Calculated properties

DFT (r2SCAN) predicts that cobalt hexafluorozirconate in No. 148 (at 3 GPa) has a V/N of 12.7 Å^3/atom. In experiments on CoZrF6 (Fm-3m) at ambient pressure, the volume is 15.93 Å³/atom (diffraction).
PET-OMat-S (machine-learned potential) gives NbW2Pt3 in P4/mmm a V/N of 15.9 Å^3/atom.
PET-OMat-S (machine-learned potential) predicts that Ta2HfN in No. 129 has a V/N of 15.2 Å^3/atom.
SCAN gives RhMoHfTa in No. 99 a V/N of 16.5 Å^3/atom.
r2SCAN+D3(BJ) gives SiSSe in No. 65 a V/N of 24.7 Å^3/atom.
DFT-LDA predicts that BiLaNa2S4 in No. 10 has a V/N of 23.2 Å^3/atom.
DFT (r2SCAN) gives SnSiGe2 in No. 25 (-0.8% strain applied along the [100] axis) a V/N of 24.8 Å^3/atom.
hybrid DFT (HSE06) gives CsK2RbAu2P2 in Pm (-2% biaxial strain in the (001) plane) a V/N of 31.0 Å^3/atom.